Simulation summary

compound & symmetry & case & theory & remark & result & lab value \\
\hline
Ti2V4MoWC4 & Cm, #8 & - & DFT-PBEsol & - & mean atomic volume 11 Å³ per atom & - \\
ordered Sn0.4Si0.2Ge0.4 & Cm, #8 & - & PET-OMAD-S (machine-learned potential) & - & E_f 0.1 eV atom⁻¹ & - \\
Co2Pt & P-3m1 & -1% biaxial strain in the (0001) plane & DFT-PBEsol & - & unit-cell edge length a 2.588 Å; unit cell dimension c 6.266 Å; crystal density 14.29 g/cc; average nearest-neighbor distance ⟨dNN⟩ 2.460 Å; shortest Co nearest-neighbour distance 2.395 Å; distance from cobalt to the furthest atom in its first coordination sphere 2.657 Å & - \\
AuBiO2 & P63/mmc & - & optPBE-vdW & - & computed band gap Eg 0.6 eV & - \\
In3Y4BN8 & P3m1, #156 & - & DFT-PBEsol & doubtful: the gap is so narrow that the bands may be inverted & direction-averaged hole mass mh (harmonic mean) 4.201 m0 & - \\
TaPt2Al5 & I4/mmm, #139 & lattice parameters set to TaNi2Al5 values & HISS & - & computed band gap Eg 0.0 eV & - \\
CSi4 & Imm2, #44 & - & sX-LDA & - & computed band gap Eg 0.0 eV & Si0.8C0.2 (alloy, amorphous): band gap = 2.0 eV (film, plasma-deposited from SiH4 and C2H4) \\
SO2 & Aea2, #41 & external pressure of 2 GPa & PBEsol+D3 & - & mean atomic volume 13 Å³ per atom & SO2 (Aea2) at ambient pressure: volume = 18.45 Å³/atom (143 K, diffraction) \\